Computed values

crystal  space group  case  method  remark  result  experiment
Au3VS3Se  R3m  -  LDA+U  -  mean electron effective mass 0.59 m_e  -
beta-BaZn2As2  I4/mmm  -  mBEEF  doubtful: it includes the strain energy of another functional's geometry  formation energy -0.74 eV/atom  -
In2CO  I-42d  -  MACE-MPA-0 (machine-learned potential)  -  formation energy -0.21 eV/atom  -
Li2TlAlSe4  I-4  -2% biaxial strain in the (001) plane  DD-PBE0  -  theoretical smallest direct gap 2.488 eV  -
ScTl2InCl6  R3  -  AM05  -  volume 31.9 Å³/atom  -
Pd2NiSn4  R-3m  -  DFT (r2SCAN)  -  lattice constant a 4.215 Å; lattice constant c 27.61 Å; density 8.753 g/cm³; mean distance to the nearest neighbour 2.640 Å  -
SnHfSSe3  P3m1  -  PET-OMat-S+D3(BJ) (machine-learned potential)  -  volume 24.2 Å³/atom  -
TaW2S4  C2/m  -  r2SCAN+D3(BJ)  -  formation energy -0.76 eV/atom  -
YInSi2O7  C2  -  hybrid DFT (HSE06)  -  theoretical band gap 5.52 eV  -
IrAsTe  Pmn21  (100) biaxial strain, ε∥ = +2%, ε⊥ = 0  SevenNet-0 (machine-learned potential)  without LO-TO splitting  highest zone-center phonon frequency 200 cm-1  -
tetradymite-type Sb2SeTe2  R-3m  sheared by +2.25% between the [1-100] and [0001] axes  GW (G0W0@HSE06)  -  theoretical band gap 0.37 eV  unstrained Sb2SeTe2 (R-3m): band gap = 0.34 eV (296 K, optical transmission)
wurtzite AlP  P63mc  -0.8% biaxial strain in the (0001) plane  GFN1-xTB (tight binding)  -  energy relative to the unstrained cell 1.348 meV/atom; mean in-plane stress, positive in tension -1.286 GPa  -
Ti3RuCoCu  P4mm  -  HSE12  -  theoretical band gap 0.00 eV  -
Mo2Pt3Ni  P-6m2  -  HSEsol  doubtful: the cells may be in different spin or electronic states, so their differences needn't come from the stated change  density of states within about 0.2 eV of the Fermi level 0.681 states/eV per atom  -
Sc3CuO  Pm-3m  -  hybrid DFT (HSE06)  -  bulk modulus 109 GPa  -
LiAgCaPbBr6  R3  -  DFT (r2SCAN)  -  static dielectric constant 11.5  -
SrPdF6  Fm-3m  +2% biaxial strain parallel to (001)  HSEsol  -  theoretical band gap 4.58 eV  -
TiCoAl  I4mm  -  hybrid DFT (HSE06)  -  density of states within about 0.2 eV of the Fermi level 0.552 states/eV per atom; mean Fermi velocity 3.151 10⁵ m/s; shear modulus (Hill average) 86.53 GPa; Young's modulus (Hill average) 220.2 GPa; elastic constant C11 303.2 GPa; elastic constant C12 73.26 GPa  -
BaAlAu2Ga  I-4m2  -  DFT (PBEsol)  -  theoretical band gap 0.00 eV  -
BaRh2Cu  R-3m  -  r2SCAN+D3(BJ)  -  theoretical band gap 0.00 eV  -
CdGe2O5  C2/c  -  optB88-vdW  doubtful: it includes the strain energy of another functional's geometry  formation energy -1.55 eV/atom  -
Hg3ZnSTe3  R3m  -  hybrid DFT (HSE06)  -  theoretical smallest direct gap 0.493 eV  -
TaAgPd  Ama2  -  SOGGA  -  density of states within about 0.4 eV of the Fermi level 0.510 states/eV per atom; shear modulus (Hill average) 73.41 GPa; Young's modulus (Hill average) 197.1 GPa; highest zone-centre vibration of the computed cell 207.0 cm⁻¹; energy of mixing from TaPd2 and TaAg2 in the Cmcm structure -33.54 meV/atom; Poisson's ratio (Hill average) 0.343  -
PdAuCu  I4mm  -  DFT (PBEsol)  -  elastic Debye temperature 243.3 K  -